Compound, Symmetry, Theory, Remark, Volume [Å³/atom], experimental value
CdHgZn3Se5, Imm2, Stillinger-Weber (force field), -, 24.7, -
BaGaAlS4, P4/nbm, PET-OMAD-S+D3(BJ) (machine-learned potential), -, 23.8, -
IrBiSe, P2_1/c, PBEsol, -, 21.8, -
LaY2Ga6, R-3m, PBEsol, -, 21.2, -
SrNa2S2, P-3m1, PBEsol, -, 24.2, -
BaAl2S4, P4/nbm, PET-MAD-S 1.6 (machine-learned potential), -, 25.8, -
Pu4SO3F4, I-42m, SevenNet-l3i5 (machine-learned potential), -, 16.3, -
In2BiS4, Imma, PBEsol, -, 25.5, -
MoPd2, R-3m, PBEsol, -, 14.7, -
SrVO3, R-3m, PBEsol, -, 11.1, SrVO3 (Pm-3m): volume = 11.32 Å³/atom (diffraction)
MgCd2S2Te, P3m1, PBEsol, -, 27.0, -
SnSiS2Se2, P-1, r2SCAN+D3(BJ), -, 22.7, -
YScZnIn, F-43m, r²SCAN, -, 22.6, -
Hf2Ta2GaSi, C2, PBEsol, -, 17.2, -
Pt2NiCuAl6, P3m1, MACE-MPA-0 (machine-learned potential), -, 15.3, -
NbMoS2Se2, Cm, r2SCAN+D3(BJ), -, 19.7, -
Au2HgSiSTeSe2, Cm, r²SCAN, doubtful: it relaxed to a cell whose proportions differ from the given one's by over 8%, 26.5, -
LuScCu2O2S2, P4mm, r²SCAN, -, 14.1, -
VIr5, Cmmm, r²SCAN, -, 14.0, -
Ta4GaAlC2, P-6m2, PBEsol, -, 14.0, -
TiTaB3, Cmcm, PBEsol, -, 9.5, -
Ba2CdP2, Cmc2_1, r²SCAN, -, 30.8, -
ZrTiSnS6, R3, r2SCAN+D3(BJ), -, 21.8, -
Nb4Co5Ni3, Pm, PBEsol, -, 12.3, -
AgAuAs2O4, Pm, r2SCAN+D3(BJ), -, 15.1, -
Hf3Co4Si4, Immm, MACE-MPA-0 (machine-learned potential), -, 14.0, -
VInGa3, R-3m, PBEsol, -, 20.1, -
Hf5Bi4, I4/m, PBEsol, -, 25.1, -
Eu2PtCuAl4, Pm, SevenNet-l3i5 (machine-learned potential), -, 20.7, -
Ba2CaS3, Immm, HSE06, -, 29.6, -
MgZn2Cd3S2Se4, Cm, r²SCAN, -, 25.1, -
FeSc2SiGe, Imm2, PBEsol, -, 16.1, -